Computed values

Measurements on In1 Te1 (P63/mmc) find a band gap of 2.1 eV (film, 1 layer, scanning tunnelling spectroscopy). With PBE0, we obtain for In1 Te1 (P6₃/mmc) (ε = +1.5% along [112̄0], all other strain components zero) a theoretical smallest direct gap of 1.388 eV. As measured, CuAlCr4S8 (F-43m) at ambient pressure has an ordered moment of 2.2 μB (for Cr, 2 K, powder neutron diffraction). Calculations on CuAlCr4S8 (F-43m) (at 12 GPa) with SCAN yield a largest spin moment on one atom of 2.883 μB. With GGA-PBEsol, we obtain for cubic perovskite SrSnO₃ ([111] axis strained uniaxially by -1%) an energy relative to the unstrained cell of 0.898 meV/atom and a uniaxial stress, positive in tension of -2.156 GPa. With AM05, we obtain for Ir2 Ni1 Pt1 Si4 (Pm) (ε_biax = -1% in the (100) plane) a volume of 13.6 Å³ per atom. With PET-MAD-S 1.6 (machine-learned potential), we obtain for chalcopyrite CuGaTe₂ (I4̄2d) ([001] axis strained uniaxially by -0.75%) a volume of 27.4 Å³ per atom. With GGA-PBEsol, we obtain for In2O (Pn-3m) (on the lattice of Hg2O) a mean distance to the nearest neighbour of 2.229 Å and a mean distance from the In site to its 2 nearest neighbours of 2.229 Å. In experiments on As1 Sb1 (R-3m), the volume is 25.35 Å³/atom (diffraction). Calculations on As1 Sb1 (R3m) with PET-OMAD-S (machine-learned potential) yield a volume of 25.0 Å³ per atom. Calculations on Cd1 Si1 Te4 Zn1 (Ama2) with GLLB-SC (remark: doubtful) yield a mean electron mass of 0.69 electron masses. With HSE06@PBE, we obtain for MgSnO2 (P21/m) (+1.2% shear strain between [001] and [010]) a theoretical smallest direct gap of 3.157 eV. Measurements on Ga1 Se1 (P63/mmc) find a volume of 24.24 Å³/atom (diffraction). With r2SCAN+D3(BJ), we obtain for Ga1 Se1 (C2/m) (remark: doubtful) a volume of 25.1 Å³ per atom. With r²SCAN, we obtain for Pb3 S1 Se2 (C2/m) (ε_biax = +3.6% in the (001) plane) (remark: doubtful) a theoretical band gap of 0.33 eV. Calculations on In2 S1 (Pn3̄m) with GGA-PBEsol yield a density of states within about 0.2 eV of the Fermi level of 0.981 states/eV per atom. Calculations on Zn2GeHfO6 (R3) (+1.6% biaxial strain in the (0001) plane) with AM05 yield an energy relative to the unstrained cell of 6.119 meV/atom and a mean in-plane stress, positive in tension of 6.024 GPa. Calculations on Mo2 Se7 Ta2 Te1 (Pm) with PBE+D3(BJ) yield a density of 8.096 g/cm³, a mean distance to the nearest neighbour of 2.573 Å, a lattice constant a of 5.854 Å, a lattice constant b of 3.339 Å, a lattice constant c of 12.95 Å and a β of the conventional cell of 90.13 °. With MACE-MPA-0+D3(BJ) (machine-learned potential), we obtain for InGa3TeSe3 (P3m1) an elastic constant C44 of 11.93 GPa. With GGA-PBE, we obtain for Cr2 Gd1 K1 O6 (P4/mmm) (ε_biax = -3% in the (001) plane) a volume of 10.8 Å³ per atom. Calculations on hcp Cu (P6₃/mmc) (ε_biax = -1.6% in the (0001) plane) with SevenNet-0 (machine-learned potential) yield a lowest optical phonon at the zone centre (negative if imaginary) of 98.08 cm⁻¹. Calculations on Pd with WC yield a density of states within about 0.2 eV of the Fermi level of 2.111 states/eV per atom and a mean Fermi velocity of 2.985 10⁵ m/s. With GGA-PBE, we obtain for Al3 Cd1 Mg10 (Cm) a density of states within about 0.4 eV of the Fermi level of 0.396 states/eV per atom. Measurements on ZnS (F-43m) find a band gap of 3.68 eV (zincblende, 300 K). Calculations on sphalerite (ZnS) with HSE yield a theoretical smallest direct gap of 3.493 eV. Calculations on O6 Pb1 Sr1 Zr2 (P4/mmm) with GGA-PBEsol yield a theoretical band gap of 3.08 eV. In the lab, unstrained CuInSe2 (I-42d) shows a volume of 24.29 Å³/atom (diffraction). Calculations on chalcopyrite CuInSe₂ ([001] axis strained uniaxially by +1%) with PBE+D3(BJ) yield a volume of 24.8 Å³ per atom. Calculations on Fe3CoPd3Ni5 (Pmm2) with EAM (force field) (remark: without LO-TO splitting) yield a top optical phonon of 276 cm⁻¹. Calculations on Ga6 In2 S3 Se5 (P3m1) with r2SCAN+rVV10 yield a theoretical band gap of 1.16 eV. With PBE+U, we obtain for Sr5V2CrO10 (Cm) a largest spin moment on one atom of 2.900 μB. With HSE03, we obtain for BaSrZr2O6 (Imm2) (at 20 GPa) a theoretical band gap of 5.07 eV. Calculations on As1 Cd1 I1 Sr1 (Pmm2) with PBE+D3(BJ) yield a volume of 41.0 Å³ per atom. With GGA-PBEsol, we obtain for N8 Si3 Zr3 (R3) (ε_biax = -1.5% in the (0001) plane) a strain normal to the (0001) plane of 0.808 %. With revPBE+D3(BJ), we obtain for a sheet of SbInSe2Te (+0.5% biaxial strain in its plane) (remark: doubtful) an ionization potential of 4.91 eV. Calculations on Ga1 In1 N2 (P4̄m2) (ε_biax = +0.5% in the (001) plane) with PET-OMAD-S (machine-learned potential) yield a lowest optical phonon at the zone centre (negative if imaginary) of 142.4 cm⁻¹. Experimentally, In1 P1 (F-43m) has a highest zone-centre phonon of 305 cm⁻¹ (zinc blende, single crystal, 300 K, Raman scattering). With r²SCAN, we obtain for In1 P1 (remark: without LO-TO splitting) a top optical phonon of 296 cm⁻¹. Calculations on Al1 O3 Y1 (Pm3̄m) (at the lattice parameters of LaAlO₃) with r²SCAN yield a theoretical smallest direct gap of 3.895 eV.